Computed values

compound  space group  case  method  remark  result  lab value
HfZr<sub>2</sub>Pt<sub>4</sub>Ge<sub>4</sub>  Immm, #71  -  PET-OMat-S (machine-learned potential)  -  Hill shear modulus 57.40 GPa; E<sub>VRH</sub> 154.2 GPa; Poisson's ratio (Voigt–Reuss–Hill average) 0.343; longitudinal sound speed in the polycrystalline material 4.409 km/s; S-wave velocity of the polycrystalline material 2.154 km/s; Θ<sub>D</sub> (elastic) 277.6 K  -
Sr<sub>3</sub>CoZnO<sub>6</sub>  R-3c, #167  FM ordering  GGA-PBEsol  -  mean atomic volume 12.6 A^3/atom  Sr3CoZnO6 (R-3c): volume = 13.04 Å³/atom (295 K, diffraction)
Sc<sub>2</sub>Ti<sub>2</sub>BiSb  I4mm, #107  -  r²SCAN  -  calculated density 6.622 g/cc; mean nearest-neighbor separation 2.915 Å; lattice constant a 4.079 Å; c-axis length 15.57 Å; ⟨d<sub>NN</sub>⟩ (Sc site, 5-fold coordination) 2.957 Å  -
ST12 Ge  -  biaxial ε<sub>∥</sub> = -1.5%, (100) plane  PET-OMat-S (machine-learned potential)  -  mean atomic volume 21.1 A^3/atom  unstrained Ge (P43212): volume = 20.45 Å³/atom (diffraction)
CaPdBN  P4/nmm, #129  -  GGA-PBEsol  -  mean atomic volume 13.2 A^3/atom  -
C14H12F4At2N2  P21/c  -  r2SCAN-L  doubtful  hole effective mass (harmonic mean over directions) 4.990 m₀  -
ZrPtS4  P2/m  +1% uniaxial strain along [001], other dimensions held  r2SCAN+D3(BJ)  -  calculated E<sub>gap</sub> 0.94 eV  -
Mg<sub>5</sub>NiIn  P4/mmm, #123  biaxial ε<sub>∥</sub> = -0.75%, (001) plane  HSE  -  density of states within about 0.2 eV of the Fermi energy 0.300 states/eV per atom  -
SeBr<sub>3</sub>  Cm, #8  -  HSE06+D3  -  mean atomic volume 34.1 A^3/atom  -
alpha-AgSbS<sub>2</sub>  C2/c, #15  biaxial ε<sub>∥</sub> = +2.4%, (100) plane  GGA-PBEsol  -  mean atomic volume 22.6 A^3/atom  unstrained AgSbS2 (C2/c): volume = 23.17 Å³/atom (diffraction)
CsHg<sub>2</sub>GaTe<sub>4</sub>  I222, #23  -  r²SCAN  doubtful  hole effective mass (harmonic mean over directions) 0.913 m₀  -
Sc<sub>4</sub>C<sub>2</sub>SbAs  P-6m2, #187  -  r²SCAN  -  mean atomic volume 17.3 A^3/atom  -
TaWS2Se2  R3m  -  rev-vdW-DF2  -  E<sub>form</sub> -0.87 eV/atom  -
C<sub>2</sub>H<sub>8</sub>ClN<sub>5</sub>O  P-1, #2  -4.5% strain along the [001] axis, no transverse cell relaxation  HSE06+D3(BJ)  -  calculated E<sub>gap</sub> 5.84 eV  -
PtCu6  R-3  on the lattice of NiCu6  HISS  -  calculated E<sub>gap</sub> 0.00 eV  -
Sr<sub>2</sub>RhFeGe<sub>2</sub>  P-4m2, #115  in the unit cell of Sr<sub>2</sub>RhFeSi<sub>2</sub>  GAM  -  density of states within about 0.2 eV of the Fermi energy 0.946 states/eV per atom; degree of spin polarisation around E<sub>F</sub> -23.41 %; largest local spin magnetic moment μ<sub>spin</sub> 2.777 Bohr magnetons  -
Nb3Co4Ge2Si2  Immm  -  r²SCAN  -  Θ<sub>D</sub> (elastic) 536.6 K  -
Sr2LaNbO6  C2/m  -  GGA-PBEsol  doubtful  average electron effective mass 0.87 m₀  -
Nb<sub>6</sub>MoMn  Pmmm, #47  -  r²SCAN  -  calculated density 8.794 g/cc; mean nearest-neighbor separation 2.757 Å  -
ZnN<sub>6</sub>  C2, #5  biaxial ε<sub>∥</sub> = +1.6%, (010) plane  GGA-PBEsol  -  mean atomic volume 14.3 A^3/atom  -
SrScNi2Ga2  P-3m1  -  HSE  -  density of states within about 0.2 eV of the Fermi energy 0.646 states/eV per atom  -
Ba<sub>2</sub>AlO<sub>4</sub>  I4/mmm, #139  -  r²SCAN  -  elastic constant C<sub>33</sub> 154.7 GPa; elastic constant C<sub>44</sub> 37.04 GPa; Poisson's ratio (Voigt–Reuss–Hill average) 0.308; longitudinal sound speed in the polycrystalline material 5.094 km/s; S-wave velocity of the polycrystalline material 2.683 km/s; Θ<sub>D</sub> (elastic) 365.1 K  -
MgCdZn<sub>4</sub>Se<sub>6</sub>  P3m1, #156  -  SevenNet-l3i5 (machine-learned potential)  -  elastic constant C<sub>44</sub> 14.84 GPa; Poisson's ratio (Voigt–Reuss–Hill average) 0.344; longitudinal sound speed in the polycrystalline material 3.930 km/s; S-wave velocity of the polycrystalline material 1.916 km/s; Θ<sub>D</sub> (elastic) 218.5 K  -
ordered MgSe<sub>0.125</sub>Te<sub>0.875</sub>  Pmm2, #25  -  HSE  -  distance from Se to its farthest first-shell neighbor 2.653 Å  -
Ag<sub>9</sub>Cu<sub>3</sub>Sn<sub>4</sub>  Pm, #6  biaxial ε<sub>∥</sub> = -4.5%, (010) plane  GGA-PBEsol  -  mean atomic volume 16.5 A^3/atom  -
KGeBiI<sub>6</sub>  P312, #149  -  HSE  -  mean atomic volume 46.2 A^3/atom  -
Hg4Se3Te  R3m  -2% biaxial strain in the (0001) plane  r²SCAN  -  mean atomic volume 30.4 A^3/atom  -
In<sub>2</sub>AlP<sub>2</sub>As  P3m1, #156  -  LAK  -  hole effective mass (harmonic mean over directions) 0.269 m₀  -
LiBiO3  R3c  on the lattice of LiNbO3  DFT-LDA  -  calculated smallest direct gap 1.123 eV  unstrained LiBiO3 (Pccn): optical gap = 1.63 eV (diffuse reflectance)
FeSbTe  P2<sub>1</sub>/c, #14  uniaxially strained by +1.5% along [100]  HSE  -  distance from Fe to its farthest first-shell neighbor 2.619 Å; ⟨ε<sub>⊥</sub>⟩ -0.282 %  -
MgSn<sub>3</sub>N  Pm-3m, #221  -  GGA-PBEsol  -  lowest zone-centre optic mode frequency (negative when imaginary) -112.2 cm^-1  -
C<sub>31</sub>H<sub>19</sub>N<sub>3</sub>  Cc, #9  external pressure of 1.5 GPa  rVV10  -  distance from H to its farthest first-shell neighbor 1.091 Å; ΔV/V<sub>0</sub> -8.398 %  -